Experimentally, LaIr3 (R-3m) has a = 5.32, c = 26.34 Å (rhombohedral PuNi3 type, hexagonal setting, diffraction). revTPSS gives LaIr3 (R-3m) a lattice constant a of 5.349 Å and a lattice constant c of 26.362 Å.
Experimentally, Sr2V3O18Se5 (Pnma) has a volume of 14.57 Å³/atom (293 K, diffraction). HSEsol predicts that Sr<sub>2</sub>V<sub>3</sub>O<sub>18</sub>Se<sub>5</sub> (Pnma) has a volume of 14.1 Å³ per atom.
In experiments on Li2B4O7 (I41cd), the refractive index is 1.5729 (single crystal, at 365.015 nm, along c, 298 K) and the size of the birefringence is 0.055 (at 1014 nm). BLYP gives Li<sub>2</sub>B<sub>4</sub>O<sub>7</sub> (I4<sub>1</sub>cd) (remark: of the electrons alone, at long wavelengths) a refractive index of 1.57 and a birefringence of 0.0535.
SCAN gives stibnite (Sb<sub>2</sub>S<sub>3</sub>) an elastic constant C33 of 46.4 GPa, an elastic constant C44 of 23.9 GPa and an elastic constant C66 of 2.3 GPa.
HSE06 gives K2Si4O9 (P63/m) a computed band gap of 6.59 eV.
When Al2FeO4 (Fd-3m) is measured, the shear modulus is 84.5 GPa (single crystal, MHz ultrasonics), the Poisson's ratio is 0.324 (spinel, 298 K, Hill average from single-crystal constants, ultrasonic pulse), the C11 is 266 GPa (single crystal, MHz ultrasonics) and the C12 is 182.5 GPa (hercynite, spinel, single crystal, 298 K). PBEsol gives Al<sub>2</sub>FeO<sub>4</sub> (Fd-3m) an isotropic shear modulus of 76.4 GPa, an isotropic Young's modulus of 203 GPa, an isotropic Poisson's ratio of 0.329, an elastic constant C11 of 262 GPa, an elastic constant C12 of 166 GPa and an elastic constant C13 of 166 GPa.
When RhSc (Pm-3m) is measured, the volume is 16.45 Å³/atom (diffraction). SCAN gives B2 RhSc a volume of 16.4 Å³ per atom.
As measured, AlAs (F-43m) has a bulk modulus of 74 GPa (zincblende). AFQMC, under hydrostatic pressure predicts that zinc-blende AlAs (F-43m) (on the r2SCAN structure) (remark: in a supercell of 8 atoms, carried to the infinite crystal by the RPA) has a bulk modulus of 79 GPa.
Measurements on TiSi (Pnma) find a formation enthalpy of -164.6 kJ/mol, or -0.853 eV/atom (298 K). vdW-DF-cx gives B27 TiSi a formation energy of -0.81 eV per atom.
Experimentally, Ni2SiO4 (Fd-3m) has a volume of 9.30 Å³/atom (296 K, diffraction). r2SCAN+U, at 300 K with vibrations gives Ni2SiO4 (Fd-3m) a volume of 9.4 Å³ per atom.
Measurements on MnAs (Pnma) find a volume of 16.73 Å³/atom (diffraction). rVV10 gives hexagonal MnAs a volume of 16.4 Å³ per atom.
r2SCAN+D3 predicts that tetragonal ErPO<sub>4</sub> (remark: the highest of several in any direction) has a LO phonon at Γ of 1198 cm⁻¹.
Measurements on CuI (F-43m) find a formation enthalpy of -16.4 kcal/mol (298 K). vdW-DF3-opt2 gives γ-CuI (F-43m) a formation energy of -0.13 eV per atom.
vdW-DF-cx gives defect chalcopyrite ZnGa2S4 (I-4) a volume of 20.5 Å³ per atom.
In experiments on AlSb (F-43m), the longitudinal speed of sound is 4.85 km/s (298 K), the transverse speed of sound is 2.84 km/s and the Debye temperature is 292 K. vdW-DF3-opt2 predicts that AlSb (F-43m) has a longitudinal speed of sound of 4.66 km/s, a transverse speed of sound of 2.65 km/s and a Debye temperature of 281 K.
vdW-DF3-opt2 predicts that MnGeP2 (I-42d) has a formation energy of -0.06 eV per atom.
When FeOCl (Pmmn) is measured, the volume is 16.47 Å³/atom (diffraction). PBE+D3 gives FeOCl (Pmmn) (remark: D3 may have made this false) a volume of 16.3 Å³ per atom.
Experiment gives BaTi4O9 (Pmmn) a = 3.797, b = 14.532, c = 6.294 Å (X-ray powder diffraction, on the paper's own axes). BLYP predicts that BaTi4O9 (Pmmn) has a lattice constant a of 3.827 Å, a lattice constant b of 14.847 Å and a lattice constant c of 6.475 Å.
Measurements on Sn3N4 (Fd-3m) find a bulk modulus of 158 GPa (powder, high-pressure X-ray diffraction in argon). revPBE gives spinel Sn3N4 (Fd-3m) a bulk modulus of 151 GPa.
optB86b-vdW predicts that chalcopyrite CuGaSe2 (I-42d) has an elastic constant C33 of 87.3 GPa, an elastic constant C44 of 38.3 GPa and an elastic constant C66 of 38.8 GPa.
BEEF-vdW predicts that marcasite-type CrSb<sub>2</sub> has a formation energy of 0.05 eV per atom.
Experiment gives LaB6 (Pm-3m) a volume of 10.26 Å³/atom (diffraction). LDA gives LaB<sub>6</sub> (Pm-3m) a volume of 9.8 Å³ per atom.
PBE predicts that delafossite GaCuO<sub>2</sub> has a highest phonon at Γ with LO-TO splitting of 705 cm⁻¹.
LDA predicts that NiBaF<sub>4</sub> (Cmc2<sub>1</sub>) has a computed least direct gap of 1.02 eV.